## WAlO4 (C2/m), Hf substituting for W, 1 in 8
hybrid DFT (HSE06) results
computed maximum bandgap in the neighbourhood of the Fermi energy: 2.242 eV
computed energy of the lowest unoccupied state relative to the highest occupied state: 2.242 eV

## Zn3Hg3SeTe5 (Pm, no. 6)
HSEsol+SOC results
computed maximum bandgap in the neighbourhood of the Fermi energy: 0.392 eV
computed energy of the lowest unoccupied state relative to the highest occupied state: 0.392 eV

## MnCl4 (C2/c, no. 15)
vdW-DF-C09 results
computed maximum bandgap in the neighbourhood of the Fermi energy: 0.999 eV
computed energy of the lowest unoccupied state relative to the highest occupied state: 0.999 eV

## Al6PAs5 (C222, no. 21), Ga dopant on an Al site (Ga_Al) (next to 3 As and 1 P), 1 out of 12
DD-RSH-CAM results
computed maximum bandgap in the neighbourhood of the Fermi energy: 2.176 eV
computed energy of the lowest unoccupied state relative to the highest occupied state: 2.176 eV

## Al2Sc3YN6 (C2/m, no. 12), neutral N vacancy (V_N) (next to 2 Al and 4 Sc), supercell size: 36 atoms
r2SCAN+rVV10 results
computed maximum bandgap in the neighbourhood of the Fermi energy: 0.479 eV
computed energy of the lowest unoccupied state relative to the highest occupied state: 0.000 eV

## CdNa2STe (P3m1, no. 156), Zn dopant on a Cd site (Zn_Cd), 1 out of 9
M08-SO results
computed maximum bandgap in the neighbourhood of the Fermi energy: 3.763 eV
computed energy of the lowest unoccupied state relative to the highest occupied state: 3.763 eV

## ramsdellite TiO2
hybrid DFT (HSE06) results
computed maximum bandgap in the neighbourhood of the Fermi energy: 4.132 eV
computed energy of the lowest unoccupied state relative to the highest occupied state: 4.132 eV
experimental value: TiO2 (phase not stated): band gap = 3.05 eV (above 800 K)

## ordered Ga0.5Al0.5Sb (C222, no. 21), neutral Sb vacancy (V_Sb) (site 1 of 2), supercell size: 24 atoms
hybrid DFT (HSE06) results
computed maximum bandgap in the neighbourhood of the Fermi energy: 0.331 eV
computed energy of the lowest unoccupied state relative to the highest occupied state: 0.000 eV
net spin magnetization integrated over the cell: 1 Bohr magnetons
highest spin magnetic moment among all atomic sites: 0.115 Bohr magnetons

## Cr2Ag2O7 (P-1, no. 2), W dopant on a Cr site (W_Cr) (site 1 of 2), 1 out of 8
vdW-DF3-opt2 results
remark: doubtful: the cells may differ in a second way, such as a distortion that only some of them made, so their differences needn't come from the stated change
computed maximum bandgap in the neighbourhood of the Fermi energy: 1.251 eV
computed energy of the lowest unoccupied state relative to the highest occupied state: 1.251 eV

## AuOCl (R-3, no. 148)
DFT (r2SCAN) results
computed maximum bandgap in the neighbourhood of the Fermi energy: 1.297 eV
computed energy of the lowest unoccupied state relative to the highest occupied state: 1.297 eV

## MgO2 (Pa-3)
DD-RSH-CAM results
computed maximum bandgap in the neighbourhood of the Fermi energy: 9.514 eV
computed energy of the lowest unoccupied state relative to the highest occupied state: 9.514 eV
experimental value: MgO2 (Pa-3): optical gap = 4.41 eV (nanostructure, UV-Vis absorption)

## YH2Cl (P6/mmm)
DFT (r2SCAN) results
computed maximum bandgap in the neighbourhood of the Fermi energy: 0.676 eV
computed energy of the lowest unoccupied state relative to the highest occupied state: 0.676 eV

## Y2CS (R-3m, no. 166)
hybrid DFT (HSE06) results
computed maximum bandgap in the neighbourhood of the Fermi energy: 0.440 eV
computed energy of the lowest unoccupied state relative to the highest occupied state: 0.440 eV

## orthorhombic TiYO3, Ge dopant on an O site (Ge_O) (4-fold site), 1 out of 24
r2SCANh results
remark: doubtful
computed maximum bandgap in the neighbourhood of the Fermi energy: 0.925 eV
experimental value: undoped TiYO3 (Pnma): band gap = 0.6 eV (single crystal, 4 K, absorption onset)

## ordered Cd0.25Zn0.75Se (Pmm2, no. 25), neutral Zn-on-Cd antisite (Zn_Cd), supercell size: 32 atoms
optB88-vdW results
computed maximum bandgap in the neighbourhood of the Fermi energy: 0.897 eV
computed energy of the lowest unoccupied state relative to the highest occupied state: 0.897 eV
experimental value: Cd0.25Zn0.75Se (alloy, F-43m): band gap = 2.46 eV (film, 15 K, photoluminescence)

## In2Sc3Y2N7 (I4mm, no. 107), O dopant on a N site (O_N) (next to 5 Sc and 1 Y), with 14.3% oxygen
TASK results
computed maximum bandgap in the neighbourhood of the Fermi energy: 0.687 eV
computed energy of the lowest unoccupied state relative to the highest occupied state: 0.000 eV